Simulation summary

* rhombohedral AuCuSr₂ (R3m): DFT-PBEsol bulk modulus 26 GPa
* rhombohedral ordered In₀.₅Al₀.₅N (R3̄m), +1.6% equibiaxial strain in (112̄0): DFT-r2SCAN calculated smallest direct gap 2.551 eV [experiment: In0.5Al0.5N (alloy, wurtzite, P63mc): optical gap 2.56 eV (film, sputtered on sapphire, degenerate n-type 10^20-10^21 cm-3, Burstein-Moss shifted)]
* Ti4C (Pm-3m): HISS volume 14.8 Å³ per atom
* A15 AuTa₃ (Pm3̄n), -0.5% [001] uniaxial strain: EAM (force field) energy relative to the unstrained cell 0.324 meV/atom, uniaxial stress, positive in tension -1.098 GPa
* tetragonal MgRhRuZr (P4mm): DFT-HSE06 (remark: doubtful: it includes the strain energy of another functional's geometry) energy of formation -0.75 eV per atom
* SrCu2S2 (I4/mmm): DFT-HSE06 lattice constant a 3.801 Å, lattice constant c 12.55 Å, density 5.108 g/cm³, mean distance to the nearest neighbour 2.559 Å
* trigonal LiTe₂Y (P3̄m1): DFT-HSE06 calculated band gap 1.62 eV
* orthorhombic ordered Sn₀.₂₅Si₀.₇₅ (Cmcm): SevenNet-l3i5 (machine-learned potential) volume 23.7 Å³ per atom
* orthorhombic HfMgSc₂ (Cmmm): optB86b-vdW density of states within about 0.4 eV of the Fermi level 1.095 states/eV per atom
* rhombohedral AsIMgSr (R3̄m): rVV10 mean electron mass 0.41 electron masses
* rhombohedral F₆MgTi (R3̄): DFT (LDA) (remark: doubtful: it includes the strain energy of another functional's geometry) energy of formation -3.70 eV per atom
* monoclinic Li₃O₄Ta (C2/m): mBJ calculated band gap 3.95 eV [experiment: Li3O4Ta (alloy, Fm-3m): band gap 4.65 eV]